Computed values

| compound | symmetry | system | theory | remark | workfunction [eV] | experimental value |
|---|---|---|---|---|---|---|
| hexagonal close-packed Cd | - | (10-11) slab, 7.1 Å slab | DFT-LDA | doubtful: the cells may differ in a second way, such as a distortion that only some of them made, so their differences needn't come from the stated change | 4.16 | Cd (A3, P63/mmc): work function = 4.1 eV |
| Hf<sub>4</sub>SeS<sub>3</sub>Te<sub>4</sub> | - | atomically thin sheet | GGA-PBE | doubtful | 4.68 | - |
| rhombohedral graphite (C) | R-3m | atomically thin sheet, 2 layers thick | HSE | doubtful | 4.33 | C (P63/mmc): work function = 4.8 eV (film, 7 layers, Kelvin probe force microscopy in ultra-high vacuum) |
| rock-salt NiO | - | (001) slab, 6.1 Å slab | GGA-PBEsol | not the ground state | 4.29 | NiO (Fm-3m): work function = 6.3 eV (photoemission spectroscopy) |
| SnSb<sub>2</sub>Te<sub>4</sub> | - | Tl substituting for Sn in a sheet, at an equibiaxial in-plane strain of +1%, 1 of every 4 replaced | PBE+D3(BJ) | - | 5.04 | - |
| Th2Cu | I4/mcm | (101) surface, 4.4 Å film | r²SCAN+D3(BJ) | - | 3.11 | - |
| Ni<sub>3</sub>Sn<sub>4</sub> | C2/m | (001) slab, 5.1 Å slab | PW91 | - | 4.21 | - |
| Ga2TeSe | - | neutral Ga vacancy (next to 1 Ga and 3 Se) in a sheet, 64-atom cell | GGA-PBE | doubtful | 5.48 | - |
| TiTaRu<sub>2</sub> | P4/mmm | (110) slab, 6.5 Å slab | GGA-PBEsol | - | 4.69 | - |
| BiSbSeTe<sub>2</sub> | - | Zn substituting for Sb in a sheet, Zn doping level: 25% | GGA-PBEsol | - | 5.39 | - |
| ZrVC<sub>2</sub> | R-3m | (11-20) slab, 4.7 Å slab | DFT-LDA | - | 4.21 | - |
| AgInSn | Amm2 | (010) slab, 6.9 Å slab | GGA-PBE | - | 4.08 | - |
| eta-AuSn<sub>4</sub> | Ccce | (001) slab, 6.5 Å slab | r²SCAN | - | 4.17 | - |
| C14 TaCr<sub>2</sub> | - | (10-10) slab, 8.4 Å slab | GGA-PBEsol | doubtful | 4.36 | - |
| Nb5S8 | C2/m | sheet, 1 layer | PBE+D3(BJ) | - | 5.95 | - |
| AgY | Pm-3m | (110) surface, 10.1 Å film | r²SCAN | - | 3.34 | - |